Formula; Space group; Functional; Volume per atom [Å^3/atom]; measured
BiMg3; Pm-3m; PET-MAD-S 1.6 (machine-learned potential); 24; -
Al6As5P; Cm; PET-OMat-S (machine-learned potential); 23; -
CoFeLa4Mn2Sn4; I-42m; MACE-MPA-0 (machine-learned potential); 26; -
CdSbS2Cl; Pnma; DFT-PBE; 24; volume = 23.80 Å³/atom (293 K, diffraction)